{"compound": "NbRhZn", "space_group": "I4mm", "method": "r2SCAN meta-GGA", "cell volume per atom [Å^3/atom]": 15.1}
{"compound": "CaCl2-type GeO2", "space_group": "Pnnm", "system": "at 4.5 GPa", "method": "AM05", "cell volume per atom [Å^3/atom]": 9.2, "observed": "GeO2 (P42/mnm) at ambient pressure: volume 9.23 Å³/atom (diffraction)"}
{"compound": "Pt2 S3 Se3 Ta1", "space_group": "P3m1", "system": "uniaxial strain ε = -2.4% along [1-100]", "method": "r2SCAN+D3(BJ)", "cell volume per atom [Å^3/atom]": 20.5}
{"compound": "Ca1 Mn1 O8 Te2", "space_group": "C2/m", "method": "r2SCAN+rVV10", "cell volume per atom [Å^3/atom]": 13.8}
{"compound": "L12 MnPt3", "space_group": "Pm-3m", "system": "-1% biaxial strain in the (111) plane", "method": "DFT (PBEsol)", "cell volume per atom [Å^3/atom]": 14.3, "observed": "unstrained MnPt3 (Pm-3m): volume 14.83 Å³/atom (diffraction)"}
{"compound": "Ga1 In3 P3 Sb1", "space_group": "Cm", "method": "r2SCAN meta-GGA", "cell volume per atom [Å^3/atom]": 26.5}
{"compound": "nickel(II) oxide", "space_group": "Cmcm", "method": "MACE-MPA-0 (machine-learned potential)", "cell volume per atom [Å^3/atom]": 9.4, "observed": "NiO (Fm-3m): volume 9.12 Å³/atom (diffraction)"}
{"compound": "F6 Li1 Rb1 Te1", "space_group": "P312", "method": "r2SCAN meta-GGA", "cell volume per atom [Å^3/atom]": 17.8}
{"compound": "Hf3ZrCN3", "space_group": "Pm-3m", "system": "+1.6% biaxial strain in the (110) plane", "method": "PET-OMat-S (machine-learned potential)", "cell volume per atom [Å^3/atom]": 12.3}
{"compound": "Ca1 S4 Sr3", "space_group": "P4/mmm", "method": "CHGNet 0.3.0 (machine-learned potential)", "cell volume per atom [Å^3/atom]": 26.9}
{"compound": "Al6 N5 P1", "space_group": "P31m", "system": "(0001) in-plane biaxial strain of -2.4%", "method": "r2SCAN meta-GGA", "cell volume per atom [Å^3/atom]": 11.3}
{"compound": "CaZn2GeSi", "space_group": "I-4m2", "method": "DFT-LDA", "cell volume per atom [Å^3/atom]": 17.8}
{"compound": "As2 Ba1 Sb2 Sr1", "space_group": "Pm", "method": "r2SCAN meta-GGA", "cell volume per atom [Å^3/atom]": 31.0}
{"compound": "Au3 Rh1 Ta4", "space_group": "I4/mmm", "method": "PET-OMat-S (machine-learned potential)", "cell volume per atom [Å^3/atom]": 17.1}
{"compound": "In4 N4 S1 Zn1", "space_group": "R3m", "system": "(0001) in-plane biaxial strain of +2%", "method": "r2SCAN meta-GGA", "cell volume per atom [Å^3/atom]": 16.7}
{"compound": "Be2 Li1 Na1 Sb2", "space_group": "P-3m1", "system": "uniaxial strain ε = +2.4% along [11-20]", "method": "PET-OMAD-S (machine-learned potential)", "cell volume per atom [Å^3/atom]": 19.6}
{"compound": "Hg1 Mg3 Se4", "space_group": "P-43m", "method": "LAK", "cell volume per atom [Å^3/atom]": 27.7}
{"compound": "Ba2 La1 O6 Ta1", "space_group": "R-3", "system": "(10-10) in-plane biaxial strain of +2.4%", "method": "r2SCAN meta-GGA", "cell volume per atom [Å^3/atom]": 16.5}
{"compound": "Al5 As3 P2", "space_group": "Cm", "system": "at 6 gigapascals", "method": "GFN1-xTB (tight binding)", "cell volume per atom [Å^3/atom]": 20.0}
{"compound": "Ag2 Ca1 Cl6 Pb1", "space_group": "R3", "method": "vdW-DF3-opt2", "cell volume per atom [Å^3/atom]": 26.3}
{"compound": "Cd4STe3", "space_group": "P3m1", "method": "PET-OMat-S (machine-learned potential)", "cell volume per atom [Å^3/atom]": 33.7}
{"compound": "Au1 Y1", "space_group": "Cmcm", "method": "HSE06 hybrid DFT", "cell volume per atom [Å^3/atom]": 24.0, "observed": "Au1 Y1 (Pm-3m): volume 22.54 Å³/atom (diffraction)"}
{"compound": "AgInTe2", "space_group": "I-42d", "method": "SevenNet-0 (machine-learned potential)", "cell volume per atom [Å^3/atom]": 35.2, "observed": "volume 33.02 Å³/atom (diffraction)"}
{"compound": "Ag1 Hf1 Pt1", "space_group": "I4mm", "method": "HISS", "cell volume per atom [Å^3/atom]": 17.7}
{"compound": "Au1 Nb1 Ti1", "space_group": "P4/nmm", "method": "DFT-LDA", "cell volume per atom [Å^3/atom]": 16.5}
{"compound": "Al1 Ga1 In1 P3", "space_group": "P3m1", "method": "vdW-DF-cx", "cell volume per atom [Å^3/atom]": 22.1}
{"compound": "In2 S1 Sn1", "space_group": "I-42d", "method": "DFT (PBEsol)", "cell volume per atom [Å^3/atom]": 30.5}
{"compound": "F5 K1 Zr1", "space_group": "Immm", "method": "PET-MAD-S 1.6 (machine-learned potential)", "cell volume per atom [Å^3/atom]": 20.1, "observed": "F5 K1 Zr1 (P-1): volume 13.64 Å³/atom (293 K, diffraction)"}
{"compound": "zinc-blende gallium antimonide", "space_group": "F-43m", "method": "DFT (PBEsol)", "cell volume per atom [Å^3/atom]": 28.5}
{"compound": "CaPd2Zn2", "space_group": "I4/mmm", "method": "PET-OMat-S (machine-learned potential)", "cell volume per atom [Å^3/atom]": 19.3}
{"compound": "SrSbAsO6", "space_group": "P312", "method": "r2SCAN meta-GGA", "cell volume per atom [Å^3/atom]": 13.5}
{"compound": "Cd1 Cu2 Ge1 Te4", "space_group": "I-42m", "system": "uniaxial strain ε = +1.6% along [001]", "method": "HSE06 hybrid DFT", "cell volume per atom [Å^3/atom]": 29.0}